AuCdSn2 in P-3m1 by PET-OMat-S (machine-learned potential) => volume per atom 27 Å³/atom
trigonal tellurium by r2SCAN => volume per atom 36 Å³/atom; vs measured: volume = 33.77 Å³/atom (diffraction)
K$_{2}$ZnZrO$_{4}$ in F$\bar{4}$3m, at 6 GPa by PET-MAD-S 1.6 (machine-learned potential) => volume per atom 20 Å³/atom
Sn$_{3}$SSe$_{2}$ in Cmmm by PET-MAD-S 1.6 (machine-learned potential) => volume per atom 27 Å³/atom
CdHgCl2Br2 in Pm by PBE+D3(BJ) => volume per atom 28 Å³/atom
rutile magnesium fluoride, started as rutile by LDA => volume per atom 10 Å³/atom; vs measured: volume = 10.73 Å³/atom (diffraction)
moissanite-6H (silicon carbide), started as P63mc by r2SCAN => volume per atom 10 Å³/atom; vs measured: volume = 10.36 Å³/atom (6-layer polytype, diffraction)
VW in Pm-3m by PBE => volume per atom 15 Å³/atom
ZnS in P3m1 by revPBE => volume per atom 21 Å³/atom; vs measured: ZnS (16-layer polytype, P63mc): volume = 19.78 Å³/atom (diffraction)
B1 calcium sulphide by PET-OMAD-S (machine-learned potential) => volume per atom 22 Å³/atom; vs measured: volume = 23.03 Å³/atom (diffraction)
SnGe7 in R3m, -1.5% biaxial strain in the (0001) plane by PBE => volume per atom 26 Å³/atom
ordered PbS$_{0.8}$Se$_{0.2}$ in C2/m, +3% biaxial strain in the (001) plane by r2SCAN => volume per atom 28 Å³/atom
clinopyroxene magnesium metagermanate in C2/c, +4.5% uniaxial strain along [001] by SevenNet-l3i5+D3(BJ) (machine-learned potential) => volume per atom 11 Å³/atom; vs measured: unstrained MgGeO3 (C2/c): volume = 10.88 Å³/atom (293 K, diffraction)
PtNiSi2 in Pm by PET-OMat-S (machine-learned potential) => volume per atom 14 Å³/atom
Ti$_{4}$CoNi$_{3}$Si$_{4}$ in Pm, -1% biaxial strain in the (001) plane by MACE-MPA-0 (machine-learned potential) => volume per atom 13 Å³/atom
scandium tantalate in P$\bar{4}$m2, at 2 GPa by LDA => volume per atom 10 Å³/atom
MnFeCo$_{2}$Pt$_{2}$Ni$_{2}$ in P4/mmm, +2.4% biaxial strain in the (001) plane by PBE => volume per atom 13 Å³/atom
NaCdHBr$_{2}$ in Pmmm, at 5 GPa by vdW-DF => volume per atom 21 Å³/atom
α-cristobalite SiO2 in P41212, -1% biaxial strain in the (100) plane by non-SCC DFTB (tight binding) => volume per atom 13 Å³/atom; vs measured: unstrained SiO2 (P41212): volume = 14.40 Å³/atom (338 K, diffraction)
Nb$_{3}$NiZn in I4mm, +0.8% uniaxial strain along [100] by PET-OMAD-S (machine-learned potential) => volume per atom 15 Å³/atom
Ga3AlN4 in Cm by GFN1-xTB (tight binding) => volume per atom 13 Å³/atom
Mg2Si in Fm-3m by PET-OMAD-S (machine-learned potential) => volume per atom 21 Å³/atom; vs measured: volume = 21.22 Å³/atom (diffraction)
NaAlO2 in R3m, at 4.5 GPa by PBE => volume per atom 10 Å³/atom
rock-salt LaN in Fm-3m by PBE+D3(BJ) => volume per atom 18 Å³/atom; vs measured: volume = 18.62 Å³/atom (diffraction)